DFT results

* scheelite-type yttrium orthovanadate [I4$_{1}$/a]: r2SCAN meta-GGA density 4.770 g/cm³, mean distance to the nearest neighbour 1.832 Å, lattice constant a 5.034 Å, lattice constant c 11.20 Å, mean distance from V to its 4 nearest neighbours 1.727 Å [observed: a = 5.04, c = 11.24 Å (powder, X-ray diffraction); YVO4 (zircon type, I41/amd): density 4.25 g/cm³ (synthetic)]
* Sr$_{2}$N$_{2}$H [C2/c]: r2SCAN meta-GGA density 3.769 g/cm³, mean distance to the nearest neighbour 2.001 Å, lattice constant a 13.43 Å, lattice constant b 4.248 Å, lattice constant c 6.589 Å, β of the conventional cell 106.7 °
* NbRhCu [I4mm]: r2SCAN meta-GGA density 9.804 g/cm³, mean distance to the nearest neighbour 2.668 Å, lattice constant a 3.274 Å, lattice constant c 8.195 Å, mean distance from the Cu site to its 10 nearest neighbours 2.703 Å
* PtIr2Cu3 [P-6m2]: r2SCAN meta-GGA density 15.98 g/cm³, mean distance to the nearest neighbour 2.642 Å, lattice constant a 2.674 Å, lattice constant c 12.93 Å, mean distance from the Ir site to its 12 nearest neighbours 2.656 Å